{"formula": "Mg3Cu2O5", "sg": "I4/mmm", "xc": "TPSS", "DOS near E_F (about ±0.2 eV) [states/eV per atom]": 0.267}
{"formula": "CoPd2Mn", "sg": "Cm", "xc": "revPBE", "DOS near E_F (about ±0.2 eV) [states/eV per atom]": 0.744, "average Fermi velocity [10⁵ m/s]": 3.274, "near-E_F spin polarization [%]": -62.30, "highest spin moment of any atom [μ_B]": 3.872}
{"formula": "fluorite-type PtSn2", "xc": "DFT-PBE", "DOS near E_F (about ±0.2 eV) [states/eV per atom]": 0.362}
{"formula": "Co", "sg": "Fm-3m", "xc": "PBE+rVV10L", "DOS near E_F (about ±0.2 eV) [states/eV per atom]": 1.178, "average Fermi velocity [10⁵ m/s]": 3.703, "near-E_F spin polarization [%]": -74.27, "shear modulus (VRH average) [GPa]": 105.7, "Young's modulus (Voigt–Reuss–Hill average) [GPa]": 273.6, "elastic stiffness c11 [GPa]": 303.4, "lab value": "Young's modulus = 199.7 GPa (β (fcc), 298 K), C11 = 225 GPa (298 K); Co (P63/mmc): shear modulus = 80 GPa (298 K)"}
{"formula": "IrPt2NiSi4", "sg": "Pm", "case": "+3% equibiaxial strain in (100), other strain components zero", "xc": "DFT-r2SCAN", "DOS near E_F (about ±0.2 eV) [states/eV per atom]": 0.256}
{"formula": "C40 TaSi2", "sg": "P6222", "xc": "DFT-r2SCAN", "DOS near E_F (about ±0.2 eV) [states/eV per atom]": 0.330, "shear modulus (VRH average) [GPa]": 157.0, "Young's modulus (Voigt–Reuss–Hill average) [GPa]": 371.8, "energy relative to the P6422 phase [meV per atom]": 0.00, "ν (Hill average)": 0.184, "v_L (polycrystal) [km/s]": 6.673, "lab value": "shear modulus = 151 GPa (295 K, resonant ultrasound spectroscopy), Young's modulus = 337 GPa (293 K), Poisson's ratio = 0.19 (295 K, resonant ultrasound)"}
{"formula": "RuNi3", "sg": "Pmmn", "xc": "LDA (VWN)", "DOS near E_F (about ±0.2 eV) [states/eV per atom]": 1.786}
{"formula": "FePtNi6", "sg": "P4/mmm", "xc": "WC", "DOS near E_F (about ±0.2 eV) [states/eV per atom]": 1.253, "near-E_F spin polarization [%]": -68.20, "highest spin moment of any atom [μ_B]": 2.950}
{"formula": "MnCoPtNi", "sg": "Pmm2", "case": "-0.5% (100) biaxial strain", "xc": "DFT (LDA)", "DOS near E_F (about ±0.2 eV) [states/eV per atom]": 1.444, "average Fermi velocity [10⁵ m/s]": 1.941, "near-E_F spin polarization [%]": -0.34, "highest spin moment of any atom [μ_B]": 3.010}
{"formula": "MoSnS4", "sg": "Cmmm", "xc": "DFT-PBE", "DOS near E_F (about ±0.2 eV) [states/eV per atom]": 0.584}
{"formula": "Ag2CuIn", "sg": "P3m1", "case": "sheared by +2.25% between the [11-20] and [0001] axes", "xc": "DFT-PBEsol", "DOS near E_F (about ±0.2 eV) [states/eV per atom]": 0.286, "average Fermi velocity [10⁵ m/s]": 10.18, "E_strain [meV per atom]": 0.852, "shear component of the stress tensor [GPa]": 0.769}
{"formula": "Ru4HfTaSi4", "sg": "P4/mmm", "case": "in the unit cell of Ru4HfZrSi4", "xc": "BLYP", "DOS near E_F (about ±0.2 eV) [states/eV per atom]": 0.558}
{"formula": "Ru3Co2Ni", "sg": "P-3m1", "xc": "optB86b-vdW", "DOS near E_F (about ±0.2 eV) [states/eV per atom]": 1.346, "near-E_F spin polarization [%]": -3.67, "highest spin moment of any atom [μ_B]": 0.890}
{"formula": "Pt", "case": "under 4 GPa", "xc": "DFT-PBEsol", "DOS near E_F (about ±0.2 eV) [states/eV per atom]": 1.747, "average Fermi velocity [10⁵ m/s]": 4.405}
{"formula": "CaZrMn2Co2", "sg": "Imm2", "case": "+1% (001) biaxial strain", "xc": "DFT-PBEsol", "DOS near E_F (about ±0.2 eV) [states/eV per atom]": 1.010, "near-E_F spin polarization [%]": -13.05, "highest spin moment of any atom [μ_B]": 2.121, "E_strain [meV per atom]": 1.168, "average in-plane stress (tensile positive) [GPa]": 1.355}
{"formula": "FeVS2Te2", "case": "sheet", "xc": "DFT-PBEsol", "DOS near E_F (about ±0.2 eV) [states/eV per atom]": 0.445, "near-E_F spin polarization [%]": -6.93, "highest spin moment of any atom [μ_B]": 0.416}
{"formula": "HCoSe2", "sg": "Cmcm", "case": "under 5 GPa", "xc": "DFT (LDA)", "DOS near E_F (about ±0.2 eV) [states/eV per atom]": 0.487}
{"formula": "WSiC2", "sg": "P6_3mc", "case": "-3% equibiaxial strain in (0001), other strain components zero", "xc": "DFT-PBE", "DOS near E_F (about ±0.2 eV) [states/eV per atom]": 0.440, "E_strain [meV per atom]": 38.89, "average in-plane stress (tensile positive) [GPa]": -18.51}
{"formula": "Ag2H2PCl", "sg": "Amm2", "case": "under 3 GPa", "xc": "PBE+D3(BJ)", "DOS near E_F (about ±0.2 eV) [states/eV per atom]": 0.068}
{"formula": "W2Mo3", "sg": "C2/m", "case": "+1.5% strain along the [100] axis, no transverse cell relaxation", "xc": "DFT-PBEsol", "DOS near E_F (about ±0.2 eV) [states/eV per atom]": 0.552, "E_strain [meV per atom]": 5.172, "uniaxial stress (tension positive) [GPa]": 7.262}
{"formula": "RuCoAl2", "sg": "P4/mmm", "case": "+2% strain along the [110] axis, no transverse cell relaxation", "xc": "DFT-r2SCAN", "DOS near E_F (about ±0.2 eV) [states/eV per atom]": 0.449, "average Fermi velocity [10⁵ m/s]": 5.172}
{"formula": "Al3Ge2", "sg": "P4/mbm", "xc": "DFT-r2SCAN", "remark": "doubtful", "DOS near E_F (about ±0.2 eV) [states/eV per atom]": 0.394}
{"formula": "CoAl4", "sg": "C2/m", "case": "under 10 GPa", "xc": "DFT-PBE", "DOS near E_F (about ±0.2 eV) [states/eV per atom]": 0.409}
{"formula": "CrMoN2", "sg": "P3m1", "case": "sheared by +1.5% between the [11-20] and [0001] axes", "xc": "DFT-PBE", "remark": "doubtful", "DOS near E_F (about ±0.2 eV) [states/eV per atom]": 0.578, "E_strain [meV per atom]": 1.319, "shear component of the stress tensor [GPa]": 3.062}